- C18Br6 [Fdd2], at 4.5 GPa: vdW-DF2 V/N 17 Å3/atom; vs observed: C18Br6 (Fdd2) at ambient pressure: volume = 19.28 Å³/atom (150 K, diffraction)
- Pb2Cd3SeTe4 [I4mm], at the lattice parameters of Pb2Zn3SeTe4: r²SCAN calculated E_gap 0.0 eV
- YNiAg [Pmma]: TM V/N 19 Å3/atom
- SnHfReS6 [P3m1]: PBEsol+SOC net magnetization 0.1 Bohr magnetons per atom
- Ir5Ru7 [P3m1]: r²SCAN calculated E_gap 0.0 eV
- CrIr7 [Fm-3m]: PET-OMat-S (machine-learned potential) longitudinal acoustic velocity (polycrystalline average) 5.357 km s⁻¹, speed of sound (shear waves, polycrystal) 3.173 km s⁻¹, Debye characteristic temperature from elastic data 431.7 K
- CsCl-type cobalt monosilicide [Pm-3m], +0.8% strain applied along the [001] axis: r²SCAN V/N 11 Å3/atom
- ordered Zn0.5Hg0.5Se0.5Te0.5 [P3m1]: Stillinger-Weber (force field) (remark: without LO-TO splitting) ω_max(Γ) 305 cm^-1
- rhenium hexafluoride [R-3], 1 GPa: r2SCAN+D3(BJ) lattice constant a 4.906 Å, c-axis length 13.20 Å, ρ_calc 5.434 g/cc, mean NN distance 1.836 Å, distance from rhenium to the closest atom in its first coordination shell 1.836 Å, maximum first-shell Re–neighbour separation r_max 1.836 Å; vs observed: ReF6 (cubic, Im-3m) at ambient pressure: density = 4.06 g/cm³
- CsCaSbCl6 [P312], under biaxial strain of +1% in the (0001) plane: LDA (remark: doubtful: it relaxed to a cell whose proportions differ from the given one's by over 8%) E_strained − E_unstrained 0.789 meV per atom, avg. in-plane stress (+ = tension) 0.392 GPa
- Ta2Cr2AlC3 [P63/mmc]: PBEsol net magnetization 0.2 Bohr magnetons per atom
- ordered Hf0.5Ti0.5Cr2 [Pmma], -4.5% strain applied along the [100] axis: vdW-DF-cx DOS near EF (about ±0.4 eV) 0.743 states/eV per atom
- lanthanum yttrium oxide [P-6m2], (0001) in-plane biaxial strain of +1.6%, no out-of-plane cell relaxation: r²SCAN hole eff. mass (directional harmonic avg.) 1.677 m_e, E_strained − E_unstrained 6.859 meV per atom, avg. in-plane stress (+ = tension) 3.461 GPa
- indium monotelluride [Fm-3m]: PET-MAD-S 1.6 (machine-learned potential) V/N 30 Å3/atom; vs observed: volume = 29.22 Å³/atom (diffraction)
- ordered Sr5N2Se0.5S1.5 [P1], under biaxial strain of -2% in the (010) plane: PBEsol hole eff. mass (directional harmonic avg.) 1.668 m_e, E_strained − E_unstrained 6.642 meV per atom, avg. in-plane stress (+ = tension) -2.204 GPa
- silicon diselenide [C2]: LC-ωPBE calculated E_gap 8.1 eV; vs observed: SiSe2 (phase not stated): band gap = 2.4 eV
- LaIrH6 [R-3m]: TM CBM effective mass 0.61 m_e
- Hf2ZrScNb4 [Cmm2], Cmm2 ordered phase, 67% dissimilar pairs: PET-OMAD-S (machine-learned potential) V/N 20 Å3/atom
- Hf3NbCN3 [Amm2], (001) in-plane biaxial strain of -1.5%, no out-of-plane cell relaxation: HSE06 DOS near EF (about ±0.2 eV) 0.240 states/eV per atom, E_strained − E_unstrained 12.55 meV per atom, avg. in-plane stress (+ = tension) -12.18 GPa
- Cr2Se2ClI [Pmm2], +3% biaxial strain in the (001) plane: PBEsol+DMFT maximum long-time d-shell magnetic moment in the paramagnetic phase 3.305 μ_B, max. d-shell μ_inst 3.502 μ_B
- B1 gallium nitride: WC calculated E_gap 0.4 eV; vs observed: GaN (hexagonal, P63mc): band gap = 3.36 eV (300 K)
- Cu4P2O9 [Pnma]: PBEsol (remark: doubtful) V/N 11 Å3/atom; vs observed: Cu4P2O9 (P-1): volume = 11.21 Å³/atom (diffraction)
- zinc selenide [R3m]: PBEsol Debye characteristic temperature from elastic data 272.1 K; vs observed: ZnSe (F-43m): Debye temperature = 275 K (low-temperature limit)
- C8H9NOS [P-1], 4.5 GPa: r2SCAN+D3(BJ) (remark: doubtful) CBM effective mass 2.66 m_e
- Y3GeS2 [C2/c]: MACE-MPA-0 (machine-learned potential) B0 76 GPa
- ZrTi3Co2Ni2Ge4 [Pm]: r2SCAN+rVV10 DOS near EF (about ±0.4 eV) 0.681 states/eV per atom
- C7H10O5 [P2_1]: HSE06+D3(BJ) V/N 9 Å3/atom; vs observed: volume = 9.03 Å³/atom (100 K, diffraction)
- C6N4 [P-43m]: r2SCAN+D4 (remark: doubtful: it includes the strain energy of another functional's geometry) formation enthalpy 0.3 eV/atom
- aluminum tetraoxycarbide [Cmc2_1], +1% strain applied along the [001] axis: PBEsol E_strained − E_unstrained 0.548 meV per atom, σ_uniaxial (tensile > 0) 1.506 GPa
- UFe2Ge2 [I4/mmm]: PBEsol+SOC (remark: doubtful) net magnetization 0.0 Bohr magnetons per atom
- Fe7Pb [I4/mmm]: r²SCAN B0 138 GPa
- Cs3RbOCl2 [Immm]: MACE-MPA-0 (machine-learned potential) (remark: without LO-TO splitting) ω_max(Γ) 204 cm^-1